monoclinic rubidium lead sulfide (Rb$_{2}$PbS$_{2}$) (P2$_{1}$/c, no. 14)
functional: r2SCAN+rVV10
V/N: 35 Å³ per atom

tetragonal CaIrAuGa$_{2}$ intermetallic (P4/nmm, no. 129)
functional: DFT (r2SCAN)
V/N: 19 Å³ per atom

cubic cesium thallium yttrium fluoride (Cs$_{2}$TlYF$_{6}$) (Fm-3m, no. 225)
functional: DFT (r2SCAN)
V/N: 22 Å³ per atom

orthorhombic K$_{2}$BaCu(NO$_{2}$)$_{6}$ (Fmmm, no. 69)
functional: DFT (r2SCAN)
V/N: 14 Å³ per atom
experiment: volume 14.61 Å³/atom (diffraction)

tetragonal lanthanum yttrium platinum germanide (La$_{2}$YPt$_{3}$Ge$_{4}$) (P-4m2, no. 115)
functional: DFT (r2SCAN)
V/N: 21 Å³ per atom

tetragonal V$_{4}$W$_{4}$Cr intermetallic (I4/mmm, no. 139)
functional: DFT (r2SCAN)
V/N: 14 Å³ per atom

orthorhombic Ca$_{2}$Pd$_{2}$Ag intermetallic (Immm, no. 71)
functional: DFT (r2SCAN)
V/N: 22 Å³ per atom

orthorhombic Mg$_{3}$Ga$_{2}$ intermetallic (Immm, no. 71)
functional: DFT (r2SCAN)
V/N: 20 Å³ per atom